3R-indium monoselenide by HSE06@PBE -> theoretical energy gap 0.85 eV [experimental value: band gap 1.29 eV (γ)]
rhombohedral La2GaAlO6 [R-3] by HSE -> theoretical energy gap 5.95 eV
trigonal WMoSe3Te [P3m1], -0.75% uniaxial deformation along [1-100] by HSE06@PBE -> theoretical energy gap 1.07 eV
WMoSe4 [P-3m1] by HSE06@PBE -> theoretical energy gap 1.31 eV [experimental value: Mo0.5W0.5Se2 (monolayer, P63/mmc): optical gap 1.57 eV (monolayer, 300 K, photoluminescence)]
tetragonal ordered Ti0.5Zr0.5O2 [P-4m2] by PBE0 -> theoretical energy gap 4.70 eV [experimental value: Ti0.5Zr0.5O2 (alloy, Pbcn): band gap 3.65 eV (diffuse reflectance at room temperature)]
LuBi2O4Cl [P4/mmm] by HSE -> theoretical energy gap 2.45 eV
wurtzite cadmium oxide, biaxial ε∥ = -2%, (11-20) plane by LDA (VWN) -> theoretical energy gap 0.00 eV [experimental value: unstrained CdO (Fm-3m): optical gap 2.5 eV (direct)]
HgZnSe2 [P3m1] by r2SCANh -> theoretical energy gap 0.83 eV
cubic aluminum nitride (AlN) [F-43m] by GW (G0W0 from PBE) -> theoretical energy gap 4.65 eV [experimental value: band gap 5.34 eV (zinc blende, indirect)]
delta-tungsten mononitride, pressurized to 4 GPa by GGA-PBE -> theoretical energy gap 0.00 eV
K2BaSnO4 [C2/m], +3.6% biaxial strain in the (100) plane, other dimensions held by LAK -> theoretical energy gap 1.92 eV
rock-salt PbSe [Fm-3m], -3% uniaxial strain along [111] by mBJ -> theoretical energy gap 0.75 eV [experimental value: unstrained PbSe (Fm-3m): band gap 0.27 eV (approximate)]
orthorhombic LuRhCo [Imma], biaxial ε∥ = +3%, (001) plane by GGA-PBEsol -> theoretical energy gap 0.00 eV
trigonal Lu2AuAlSe5 [P3m1], pressurized to 2 GPa by TPSS -> theoretical energy gap 0.00 eV
CoNiSi2 [Pmm2], +1.5% shear strain between [001] and [010] by GGA-PBE -> theoretical energy gap 0.00 eV
Li4BaMgSi2 [Pmm2], -3.6% biaxial strain in the (100) plane, other dimensions held by LDA -> theoretical energy gap 0.00 eV
AlSb [F-43m], -2.4% uniaxial strain along [110] by GGA-PBEsol -> theoretical energy gap 0.92 eV [experimental value: unstrained AlSb (sphalerite, F-43m): band gap 1.6 eV (298 K)]
elpasolite cesium silver antimony chloride, -2% uniaxial deformation along [001] by GGA-PBEsol -> theoretical energy gap 1.15 eV
trigonal tellurium, +3.6% uniaxial deformation along [0001] by PBE+D3(BJ) -> theoretical energy gap 0.00 eV [experimental value: unstrained Te (P3121): band gap 0.33 eV (0 K, direct)]
rhombohedral K4ZnP2 [R-3m], biaxial ε∥ = +0.5%, (0001) plane by HSE06@PBE -> theoretical energy gap 1.55 eV
trigonal Re2S2SeTe [P3m1] by HSE -> theoretical energy gap 0.00 eV
tetragonal lanthanum copper oxyselenide (LaCuOSe) [P4/nmm] by PBE0 -> theoretical energy gap 3.22 eV [experimental value: band gap 2.8 eV (powder, diffuse reflectance absorption edge)]
rocksalt lithium bromide [Fm-3m] by LDA -> theoretical energy gap 5.08 eV [experimental value: band gap 7.95 eV (NaCl structure)]
cubic LaAlO3 [Pm-3m], +1.5% biaxial strain in the (001) plane by GGA-PBEsol -> theoretical energy gap 3.15 eV [experimental value: unstrained LaAlO3 (amorphous): band gap 5.6 eV]